Simulation summary

We ran r2SCAN meta-GGA on Ca2Ag2In [P4/mbm] and found that its elastic shear modulus is 16.6 GPa, its elastic modulus (E) is 44.4 GPa, its Poisson's coefficient ν is 0.34, its crystallographic density D_x is 5.43 g/cm³, its bulk modulus of elasticity is 45.0 GPa and its universal elastic anisotropy (A_U) is 1.5.

When Mn2FeAlC [P4/mmm] is calculated with r2SCAN meta-GGA, the elastic shear modulus is 82.8 GPa, the elastic modulus (E) is 207 GPa, the Poisson's coefficient ν is 0.25, the crystallographic density D_x is 5.69 g/cm³, the bulk modulus of elasticity is 136 GPa and the universal elastic anisotropy (A_U) is 0.39.

We ran r²SCAN+rVV10 on Ba3SnO [Imma] and found that its elastic shear modulus is 26.8 GPa, its elastic modulus (E) is 66.4 GPa, its Poisson's coefficient ν is 0.24, its crystallographic density D_x is 5.65 g/cm³, its bulk modulus of elasticity is 42.3 GPa and its universal elastic anisotropy (A_U) is 0.02.

When LaMgCu2Zn [I-4m2] is calculated with r2SCAN meta-GGA, the elastic shear modulus is 20.5 GPa, the elastic modulus (E) is 55.8 GPa, the Poisson's coefficient ν is 0.36, the crystallographic density D_x is 6.11 g/cm³, the bulk modulus of elasticity is 68.4 GPa and the universal elastic anisotropy (A_U) is 1.1.

We ran r2SCAN meta-GGA on Co4IrS8 [C2/m] and found that its elastic shear modulus is 63.3 GPa, its elastic modulus (E) is 157 GPa, its Poisson's coefficient ν is 0.24, its crystallographic density D_x is 5.66 g/cm³, its bulk modulus of elasticity is 96.4 GPa and its universal elastic anisotropy (A_U) is 0.28.

We ran r²SCAN+rVV10 on ordered Cd0.25Zn0.75Se [Amm2] and found that its elastic shear modulus is 24.0 GPa, its elastic modulus (E) is 64.0 GPa, its Poisson's coefficient ν is 0.33, its crystallographic density D_x is 5.43 g/cm³, its bulk modulus of elasticity is 63.3 GPa and its universal elastic anisotropy (A_U) is 0.87.

When BaIn2Te4 [Cccm] is calculated with r²SCAN+rVV10, the elastic shear modulus is 14.3 GPa, the elastic modulus (E) is 35.8 GPa, the Poisson's coefficient ν is 0.25, the crystallographic density D_x is 5.51 g/cm³, the bulk modulus of elasticity is 23.4 GPa and the universal elastic anisotropy (A_U) is 0.27.

When La2TiPd9 [P4/mmm] is calculated with r2SCAN meta-GGA, the elastic shear modulus is 54.6 GPa, the elastic modulus (E) is 145 GPa, the Poisson's coefficient ν is 0.32, the crystallographic density D_x is 10.3 g/cm³, the bulk modulus of elasticity is 136 GPa and the universal elastic anisotropy (A_U) is 0.05.

When NbFeIr [Imma] is calculated with r2SCAN meta-GGA, the elastic shear modulus is 112 GPa, the elastic modulus (E) is 292 GPa, the Poisson's coefficient ν is 0.30, the crystallographic density D_x is 12.7 g/cm³, the bulk modulus of elasticity is 238 GPa and the universal elastic anisotropy (A_U) is 0.22.

When Ca3MgRh [C2/m] is calculated with r2SCAN meta-GGA, the elastic shear modulus is 14.4 GPa, the elastic modulus (E) is 37.3 GPa, the Poisson's coefficient ν is 0.30, the crystallographic density D_x is 2.85 g/cm³, the bulk modulus of elasticity is 30.4 GPa and the universal elastic anisotropy (A_U) is 1.3.

We ran r2SCAN meta-GGA on CuBSe2 [C2/m] and found that its elastic shear modulus is 22.3 GPa, its elastic modulus (E) is 56.2 GPa, its Poisson's coefficient ν is 0.26, its crystallographic density D_x is 5.20 g/cm³, its bulk modulus of elasticity is 34.4 GPa and its universal elastic anisotropy (A_U) is 1.5.

We ran r2SCAN meta-GGA on CsLiZnS2 [I-4m2] and found that its elastic shear modulus is 22.6 GPa, its elastic modulus (E) is 55.3 GPa, its Poisson's coefficient ν is 0.22, its crystallographic density D_x is 3.86 g/cm³, its bulk modulus of elasticity is 33.1 GPa and its universal elastic anisotropy (A_U) is 0.27.

When ScRuIrSi [F-43m] is calculated with r2SCAN meta-GGA, the elastic shear modulus is 118 GPa, the elastic modulus (E) is 302 GPa, the Poisson's coefficient ν is 0.28, the crystallographic density D_x is 10.7 g/cm³, the bulk modulus of elasticity is 231 GPa and the universal elastic anisotropy (A_U) is 0.16.

We ran r2SCAN meta-GGA on Nb4Mo3Rh [Pmmm] and found that its elastic shear modulus is 82.9 GPa, its elastic modulus (E) is 221 GPa, its Poisson's coefficient ν is 0.34, its crystallographic density D_x is 9.59 g/cm³, its bulk modulus of elasticity is 226 GPa and its universal elastic anisotropy (A_U) is 0.54.

We ran r2SCAN meta-GGA on calcite-type aluminum orthoborate [R-3c] and found that its elastic shear modulus is 153 GPa, its elastic modulus (E) is 375 GPa, its Poisson's coefficient ν is 0.22, its crystallographic density D_x is 3.60 g/cm³, its bulk modulus of elasticity is 221 GPa and its universal elastic anisotropy (A_U) is 0.45. Experimentally, AlBO3 (R-3c) has a bulk modulus of 207.2 GPa (synchrotron powder XRD in a diamond anvil cell at room temperature).

When Ni6CuZn2 [C2/m] is calculated with r2SCAN meta-GGA, the elastic shear modulus is 79.2 GPa, the elastic modulus (E) is 209 GPa, the Poisson's coefficient ν is 0.32, the crystallographic density D_x is 9.14 g/cm³, the bulk modulus of elasticity is 190 GPa and the universal elastic anisotropy (A_U) is 1.4.

When La3NiInS7 [P6_3] is calculated with r2SCAN meta-GGA, the elastic shear modulus is 27.8 GPa, the elastic modulus (E) is 71.5 GPa, the Poisson's coefficient ν is 0.29, the crystallographic density D_x is 4.78 g/cm³, the bulk modulus of elasticity is 55.6 GPa and the universal elastic anisotropy (A_U) is 0.19.

When ScMgIrZn [F-43m] is calculated with r2SCAN meta-GGA, the elastic shear modulus is 45.0 GPa, the elastic modulus (E) is 120 GPa, the Poisson's coefficient ν is 0.33, the crystallographic density D_x is 8.25 g/cm³, the bulk modulus of elasticity is 117 GPa and the universal elastic anisotropy (A_U) is 1.8.

We ran r²SCAN+rVV10 on Ga2I3 [P2_1/c] and found that its elastic shear modulus is 6.9 GPa, its elastic modulus (E) is 17.5 GPa, its Poisson's coefficient ν is 0.27, its crystallographic density D_x is 4.70 g/cm³, its bulk modulus of elasticity is 12.5 GPa and its universal elastic anisotropy (A_U) is 0.60.

When SrPd3Rh4O12 [Im-3] is calculated with r2SCAN meta-GGA, the elastic shear modulus is 81.4 GPa, the elastic modulus (E) is 218 GPa, the Poisson's coefficient ν is 0.34, the crystallographic density D_x is 7.79 g/cm³, the bulk modulus of elasticity is 231 GPa and the universal elastic anisotropy (A_U) is 0.00.

We ran r2SCAN meta-GGA on Ca2Rh3O8 [C2/m] and found that its elastic shear modulus is 48.1 GPa, its elastic modulus (E) is 129 GPa, its Poisson's coefficient ν is 0.34, its crystallographic density D_x is 5.22 g/cm³, its bulk modulus of elasticity is 134 GPa and its universal elastic anisotropy (A_U) is 0.66.

We ran r2SCAN meta-GGA on PrPt4B [P6/mmm] and found that its elastic shear modulus is 70.8 GPa, its elastic modulus (E) is 190 GPa, its Poisson's coefficient ν is 0.34, its crystallographic density D_x is 15.5 g/cm³, its bulk modulus of elasticity is 196 GPa and its universal elastic anisotropy (A_U) is 0.30.

We ran r2SCAN meta-GGA on Zr2PdN [Cmcm] and found that its elastic shear modulus is 62.1 GPa, its elastic modulus (E) is 167 GPa, its Poisson's coefficient ν is 0.35, its crystallographic density D_x is 8.13 g/cm³, its bulk modulus of elasticity is 183 GPa and its universal elastic anisotropy (A_U) is 0.47.

When Y3Ag2In3 [P-62m] is calculated with r2SCAN meta-GGA, the elastic shear modulus is 31.7 GPa, the elastic modulus (E) is 82.5 GPa, the Poisson's coefficient ν is 0.30, the crystallographic density D_x is 6.98 g/cm³, the bulk modulus of elasticity is 67.9 GPa and the universal elastic anisotropy (A_U) is 1.2.

We ran r2SCAN meta-GGA on Y3PdPt8 [R3m] and found that its elastic shear modulus is 71.4 GPa, its elastic modulus (E) is 188 GPa, its Poisson's coefficient ν is 0.32, its crystallographic density D_x is 14.7 g/cm³, its bulk modulus of elasticity is 174 GPa and its universal elastic anisotropy (A_U) is 0.22.

We ran r2SCAN meta-GGA on Ti2MoMn3 [P4/mmm] and found that its elastic shear modulus is 101 GPa, its elastic modulus (E) is 257 GPa, its Poisson's coefficient ν is 0.27, its crystallographic density D_x is 7.51 g/cm³, its bulk modulus of elasticity is 188 GPa and its universal elastic anisotropy (A_U) is 0.36.

When O3-type sodium chromium disulfide [R-3m] is calculated with r2SCAN meta-GGA, the elastic shear modulus is 43.5 GPa, the elastic modulus (E) is 107 GPa, the Poisson's coefficient ν is 0.23, the crystallographic density D_x is 3.23 g/cm³, the bulk modulus of elasticity is 64.6 GPa and the universal elastic anisotropy (A_U) is 0.55. Experimentally, NaCrS2 (R-3m) has a density of 3.3 g/cm³ (caswellsilverite, calculated from cell, X-ray).

We ran r²SCAN+rVV10 on MgGaAlTe3Se [P1] and found that its elastic shear modulus is 18.1 GPa, its elastic modulus (E) is 46.1 GPa, its Poisson's coefficient ν is 0.27, its crystallographic density D_x is 4.57 g/cm³, its bulk modulus of elasticity is 33.4 GPa and its universal elastic anisotropy (A_U) is 1.3.

We ran r2SCAN meta-GGA on Ca3PtIn3Sn2 [P-62m] and found that its elastic shear modulus is 37.7 GPa, its elastic modulus (E) is 93.0 GPa, its Poisson's coefficient ν is 0.23, its crystallographic density D_x is 6.58 g/cm³, its bulk modulus of elasticity is 58.0 GPa and its universal elastic anisotropy (A_U) is 0.16.

When BaAg2SnF8 [P2/m] is calculated with r2SCAN meta-GGA, the elastic shear modulus is 13.6 GPa, the elastic modulus (E) is 36.9 GPa, the Poisson's coefficient ν is 0.35, the crystallographic density D_x is 5.38 g/cm³, the bulk modulus of elasticity is 34.7 GPa and the universal elastic anisotropy (A_U) is 2.4.

We ran r2SCAN meta-GGA on TiRuGe [P-62m] and found that its elastic shear modulus is 83.0 GPa, its elastic modulus (E) is 219 GPa, its Poisson's coefficient ν is 0.32, its crystallographic density D_x is 8.22 g/cm³, its bulk modulus of elasticity is 199 GPa and its universal elastic anisotropy (A_U) is 0.10.

We ran r2SCAN meta-GGA on Sc6AsSe5 [C2/m] and found that its elastic shear modulus is 47.7 GPa, its elastic modulus (E) is 120 GPa, its Poisson's coefficient ν is 0.26, its crystallographic density D_x is 5.00 g/cm³, its bulk modulus of elasticity is 84.3 GPa and its universal elastic anisotropy (A_U) is 1.0.